Calculated properties

According to DFT (PBE), monoclinic Sc2Ga3BN6 [Cm] has a ρ_calc of 4.771 g/cm³, an average nearest-neighbour interatomic distance of 1.861 Å, a lattice constant a of 11.38 Å, a unit-cell edge length b of 3.249 Å, a lattice constant c of 7.485 Å and a conventional unit-cell parameter β of 97.87 degrees.
At the DFT (PBEsol) level, CuPt-ordered InAs0.5Sb0.5 shows a lattice constant a of 4.459 Å, a lattice constant c of 21.88 Å, a ρ_calc of 5.636 g/cm³ and an average nearest-neighbour interatomic distance of 2.686 Å.
At the HSE06 hybrid DFT level, Li2VCrO4 [C2/m] shows a total magnetic moment per atom of 0.0 μB/atom.
At the RPBE level, orthorhombic CoCuSn2 [Pnnm] shows a ΔEf of 0.0 eV/atom.
At the DFT (PBEsol) level, hexagonal Sc2CoSiP4 [P-6m2] shows an average volume per atom of 20 A^3/atom.
At the revPBE level, orthorhombic FePdPtNi [Pmmm] shows a total magnetic moment per atom of 1.2 μB/atom.
At the PBEsol+D3(BJ) level, hexagonal Sr3SeTe2 [P-6m2] shows a ΔEf of -1.8 eV/atom.
At the DFT (PBEsol) level, cubic cesium hexabromoselenate (Cs2SeBr6) [Fm-3m] shows a total (electronic + ionic) dielectric constant of 8.
At the DFT (PBE) level, tetragonal NaMg2Ta3O10 [P4/mmm] (remark: without LO-TO splitting) shows a highest phonon wavenumber at q = 0 (without LO–TO splitting) of 887 cm-1.
At the DFT (PBE) level, a two-dimensional (2D) nanosheet of FePS4 (on the lattice of NiPS4) shows a total magnetic moment per atom of 0.2 μB/atom.
At the DFT-LDA level, tetragonal Cr2As [P4/nmm] (-2% biaxial strain in the (001) plane) shows an average volume per atom of 12 A^3/atom. In experiments on unstrained Cr2As (P4/nmm), the volume is 13.64 Å³/atom (diffraction).
At the DFT (PBEsol) level, orthorhombic ZrTa [Cmmm] shows a N(EF) of 1.651 states/eV per atom, an average Fermi velocity of 4.356 10⁵ m/s, a modulus of rigidity (Hill average) of 34.87 GPa, a polycrystalline Young's modulus (Hill) of 96.71 GPa, a Poisson's ratio (Voigt–Reuss–Hill average) of 0.387 and a speed of sound (longitudinal, polycrystalline) of 4.027 km/s.
According to DFT (PBEsol), rhombohedral Tl3AsS3 [R3m] (+1% biaxial strain in the (11-20) plane) has an average volume per atom of 26 A^3/atom. Experimentally, unstrained Tl3AsS3 (R3m) has a volume of 26.41 Å³/atom (diffraction).
According to DFT (PBE), CdZnS2 [P-4m2] (-4.5% biaxial strain in the (001) plane) has a theoretical direct band gap of 1.307 eV.
According to DFT (PBEsol), Ti5NbN6 [C2/m] (+3% biaxial strain in the (001) plane) has a mean density of states in a window of roughly ±0.4 eV centred on EF of 0.439 states/eV per atom, an E_strain of 31.57 meV/atom and a mean biaxial stress (tension positive) of 16.78 GPa.
At the DFT (PBE) level, monoclinic InGaAl2Se6 [Cm] shows an average volume per atom of 26 A^3/atom.